* BaSeO₄ (F-43m, no. 216): DFT (PBEsol) calculated smallest direct gap 3.469 eV
* ordered Sn₀.₈₁₂₅Si₀.₁₈₇₅ (P3m1, no. 156): DFT (PBE) (remark: doubtful: it includes the strain energy of another functional's geometry) formation energy 0.15 eV per atom
* Ni₇Au (P4/mmm, no. 123), under biaxial strain of -3% in the (001) plane: DFT (PBE) density of states within about 0.2 eV of the Fermi level 1.751 states/eV per atom, spin polarisation near the Fermi level -78.72 %, largest spin moment on one atom 0.652 μB, energy relative to the unstrained cell 13.95 meV/atom, mean in-plane stress, positive in tension -6.848 GPa
* Ta₄CN₃ (P-3m1, no. 164): DFT-LDA (remark: doubtful: it includes the strain energy of another functional's geometry) formation energy -1.16 eV per atom
* ordered Hf₀.₇₅Zr₀.₂₅O₂ (Pmm2, no. 25), uniaxially strained by +0.5% along [001]: DFT-LDA (remark: doubtful) hole mass (harmonic mean over directions) 1.191 m_e
* YTaO₄ (P4/nbm, no. 125): SevenNet-l3i5 (machine-learned potential) formation energy -3.23 eV per atom; vs expt.: YTaO4 (M' monoclinic, P2/c): formation enthalpy -2067 kJ/mol, or -3.571 eV/atom (powder, 298 K, oxide melt solution calorimetry with literature oxide enthalpies)
* rock-salt AgBr: GFN1-xTB (tight binding) electron effective mass 0.60 electron masses; vs expt.: electron mass 0.29 m_e (weighted average over directions)
* W₂MoGeSi₅ (Cm, no. 8): DFT (PBEsol) (remark: doubtful: it includes the strain energy of another functional's geometry) formation energy -0.41 eV per atom
* Ti₄Mo₂CN (P-3m1, no. 164): PET-MAD-S 1.6 (machine-learned potential) volume 13.3 Å³ per atom
* HfPt₂CoSi₄ (Pm, no. 6): DFT (PBE) mean distance from the Hf site to its 10 nearest neighbours 2.744 Å
* Cs2AgSbCl6 double perovskite (Fm-3m), +5.4% shear strain between [110] and [001]: TPSS (remark: doubtful) hole mass (harmonic mean over directions) 0.432 m_e
* Zr₂TiGeO₈ (Cm, no. 8): DFT (PBEsol) (remark: doubtful) hole mass (harmonic mean over directions) 4.375 m_e
* antifluorite Mg₂Pb: DFT (PBE) volume 27.4 Å³ per atom; vs expt.: volume 26.62 Å³/atom (diffraction)
* cubic perovskite NaTaO₃, under +1.5% shear between [110] and [001]: DFT-LDA mean distance to the nearest neighbour 2.122 Å, shortest distance from O to its first shell of neighbours 1.962 Å, longest distance from O to its first shell of neighbours 1.962 Å
* ordered W₀.₇₅Mo₀.₂₅S₂ (P-6m2, no. 187): DFT (PBE) calculated band gap 0.84 eV; vs expt.: W0.75Mo0.25S2 (alloy, P63/mmc): band gap 2.27 eV (1 layer, 300 K, scanning tunnelling spectroscopy)
* HfSi₃O₈ (P2, no. 3), under biaxial strain of +1.5% in the (001) plane: DFT (PBE) lattice constant a 4.467 Å, lattice constant b 5.224 Å, lattice constant c 4.697 Å, density 5.933 g/cm³, mean distance to the nearest neighbour 1.803 Å, shortest distance from O to its first shell of neighbours 1.717 Å
* YZnNi₄ (Cmmm, no. 65): MACE-MPA-0 (machine-learned potential) (remark: without LO-TO splitting) highest zone-center phonon 282 cm⁻¹
* Hf₂ZrNb₂N₅ (R-3m, no. 166): DFT (r2SCAN) density of states within about 0.2 eV of the Fermi level 0.357 states/eV per atom
* CrCoTe₂ (P-3m1, no. 164): DFT (PBEsol) density of states within about 0.2 eV of the Fermi level 0.681 states/eV per atom, mean Fermi velocity 2.891 10⁵ m/s, spin polarisation near the Fermi level -6.40 %, largest spin moment on one atom 2.982 μB
* CdFeTa₂O₇ (Ima2, no. 46): PBE+U magnetic moment 0.00 μB per atom
* Mn6MgInC2 (Fm-3m), spins ferromagnetic: DFT-LDA density of states within about 0.2 eV of the Fermi level 1.002 states/eV per atom, spin polarisation near the Fermi level -38.16 %, largest spin moment on one atom 1.357 μB
* ordered Sn₀.₅Ge₀.₅ (P6₃/mmc, no. 194): GFN1-xTB (tight binding) (remark: doubtful: it relaxed to a cell whose proportions differ from the given one's by over 8%) volume 21.3 Å³ per atom
* Cd2SSe (P3m1), -1.5% uniaxial strain along [0001]: HSE06@PBE calculated smallest direct gap 1.531 eV
* ordered Hf₀.₂₅Ti₀.₇₅Si (Pm, no. 6), under biaxial strain of +1.5% in the (001) plane, other dimensions fixed: PET-OMAD-S (machine-learned potential) energy relative to the unstrained cell 7.279 meV/atom, mean in-plane stress, positive in tension 4.976 GPa